formula	symmetry	system	theory	remark	result	measured
laitakarite (Bi4Se3)	R-3m	+1% biaxial strain in the (10-10) plane	r2SCAN+D3(BJ)	-	cell volume per atom 31.0 Å³/atom	unstrained Bi4Se3 (R-3m): volume = 30.08 Å³/atom (diffraction)
Cr3Al2B2	#65	biaxially strained by +2% in the (001) plane	GGA-PBEsol	not the ground state	electronic DOS in a window of about ±0.2 eV centered on the Fermi energy 0.662 states/eV per atom; near-E_F spin polarization -12.89 %; maximum local spin moment 2.123 μB; E_strain 10.01 meV per atom; mean in-plane stress σ_∥ (positive = tensile) 7.544 GPa	-
Sn3GeO8	#21	-	DD-RSH-CAM	-	computed smallest valence-to-conduction band gap at the same k-point 5.006 eV	-
Au2CdSiS2Se2	#42	-	HSE	-	electron effective mass 0.12 m0	-
selenious anhydride	#26	biaxially strained by +1% in the (010) plane	DFT-LDA	doubtful	electron effective mass 1.09 m0	-
Ag2Bi2O2SSe	P4mm	-	r2SCAN+D3(BJ)	-	cell volume per atom 18.1 Å³/atom	-
HgBi2O4	C2/m	-	r2SCAN+rVV10	doubtful: it relaxed to a cell whose proportions differ from the given one's by over 8%	formation energy -1.03 eV atom⁻¹	-
KCdCrBr6	#149	biaxially strained by +1% in the (0001) plane	SCAN	-	maximum local spin moment 2.964 μB	-